1. rock-salt ScN, -3% equibiaxial strain in (001): r2SCAN mean atomic volume 11.0 Å^3/atom [expt.: unstrained ScN (Fm-3m): volume 11.39 Å³/atom (diffraction)]